Simulation summary

With HSE06+D3, we obtain for FeGa₃ (space group P4₂/mnm) a Debye temperature of 464 K. As measured, it has a Debye temperature of 382 K (single crystal, calorimetric, T^3 term of heat capacity below 3 K). Calculations on MnBr₂ (space group P-3m1) with LDA (remark: in its own antiferromagnetic order) yield a net moment of 0.00 μB/atom. With PBE, we obtain for ZnWO₄ (space group P2/c) a lattice constant a of 4.733 Å, a lattice constant b of 5.826 Å, a lattice constant c of 4.956 Å and a cell angle β of 90.93 degrees. Measurements on it find a = 4.689 Å (single crystal, 293 K, single-crystal X-ray diffraction, on the paper's own axes). Calculations on In₂Te₃ (space group Imm2) with LAK yield a calculated band gap of 0.57 eV. Experiment gives In2Te3 (F-43m) a band gap of 1.04 eV (298 K, indirect).